Calculations on ZnSiN2 [R3m] with DFT (LDA) yield a CBM effective mass of 0.24 m_0.

With DFT (r2SCAN), we obtain for rhombohedral MoNb₄CN₄ [R3m] (at a pressure of 7.5 GPa) a density of states within about 0.2 eV of the Fermi energy of 0.404 states/eV per atom.

Calculations on trigonal VMoS₂Se₂ [P3m1] ((0001) in-plane biaxial strain of -1.5%) with PBE+D3(BJ) yield a strain along the (0001) plane normal of 0.681 %.

With DFT (r2SCAN), we obtain for orthorhombic NiPtGeSi [Pmn2₁] (remark: doubtful: it includes the strain energy of another functional's geometry) a formation energy from the elements of -0.45 eV atom⁻¹.

In the lab, RuSe2 (Pa-3) shows a volume of 17.42 Å³/atom (diffraction). With PBE+D3(BJ), we obtain for hexagonal ruthenium diselenide [P6₃/mmc] an average volume per atom of 19.6 Å^3/atom.

Calculations on a sheet of HfZrSe4 (+3% uniaxial strain along a shortest lattice vector) with hybrid DFT (HSE06) yield a calculated smallest direct gap of 1.191 eV.

With DFT-PBEsol, we obtain for trigonal Rh₃Si₂ [P3̄m1] ((101̄0) in-plane biaxial strain of -3%) an average volume per atom of 13.4 Å^3/atom.

Calculations on tetragonal AgZr₂ [I4/mmm] (at a pressure of 6 GPa) with LAK yield a density of states within about 0.2 eV of the Fermi energy of 0.575 states/eV per atom and an average Fermi velocity of 4.532 10⁵ m/s.

Calculations on GeSSe [P3m1] with DFT (LDA) yield a formation energy from the elements of -0.27 eV atom⁻¹.

With LAK, we obtain for trigonal ZnMgSe₂ [P3m1] a CBM effective mass of 0.18 m_0.

In experiments on BP (F-43m), the shear modulus is 136 GPa, the Young's modulus is 324 GPa, the C11 is 315 GPa (293 K), the C12 is 100 GPa (293 K) and the C44 is 160 GPa (zincblende, 298 K, Brillouin scattering). With GFN1-xTB (tight binding), we obtain for zinc-blende boron phosphide [F4̄3m] a modulus of rigidity (Hill average) of 135.0 GPa, a Young's modulus (Voigt–Reuss–Hill average) of 317.3 GPa, a C11 of 304.5 GPa, a C12 of 92.02 GPa and a C44 of 158.4 GPa.

With DFT-PBE, we obtain for tetragonal FeMnTi₂ [P4/mmm] (remark: without LO-TO splitting) a highest-frequency Γ mode without LO–TO splitting of 341 cm⁻¹.

When unstrained VCl2 (P-3m1) is measured, the density is 3.09 g/cm³ (293 K). With PBE+D3(BJ), we obtain for VCl2 [C2/m] (-1% biaxial strain in the (001) plane) an a of 5.768 Å, a b lattice parameter of 3.545 Å, a cell length c of 5.872 Å, a ρ_calc of 3.373 g cm⁻³, an average nearest-neighbor distance of 2.441 Å and a shortest V nearest-neighbour distance of 2.441 Å.

With BLYP, we obtain for trigonal NbVN₂ [P3m1] (at a pressure of 10 GPa) an average volume per atom of 11.5 Å^3/atom.

Calculations on trigonal InScN₂ [P3m1] with DFT-PBEsol yield a formation energy from the elements of -0.92 eV atom⁻¹.

With PET-MAD-S 1.6 (machine-learned potential), we obtain for HfZr3N4 [C2/m] a modulus of rigidity (Hill average) of 131.0 GPa, a Young's modulus (Voigt–Reuss–Hill average) of 325.4 GPa, a Poisson's ratio (Hill) of 0.242, a longitudinal sound velocity vl (polycrystalline) of 6.627 km s⁻¹, a transverse elastic wave velocity in the polycrystal of 3.865 km s⁻¹ and a Debye temperature from elastic constants of 557.0 K.